Calculated properties

triclinic SrH4As2O8 (space group P-1)
functional: DFT (PBE)
density ρ: 3.304 g/cm^3
mean NN distance: 1.371 angstrom
a: 5.983 angstrom
b: 8.111 angstrom
c-axis lattice parameter: 8.883 angstrom
mean Sr-site bond distance (CN = 8): 2.666 angstrom
measured: a = 8.707, b = 7.872, c = 5.939 Å (diffraction, on the paper's own axes)